DFT results

Crystal & Symmetry & Theory & Atomic volume [A^3/atom] & lab value \\
\hline
Gd2O2Se3 & Fmm2, no. 42 & DFT-r2SCAN & 21.1 & - \\
TlAc2I2 & P-3m1, no. 164 & rev-vdW-DF2 & 42.6 & - \\
Na3MoO4Cl & P4/nmm, no. 129 & r2SCAN+U & 16.4 & volume = 16.66 Å³/atom (296 K, diffraction) \\
B1 lutetium monosulfide & - & DFT-PBE & 19.5 & volume = 19.12 Å³/atom (diffraction) \\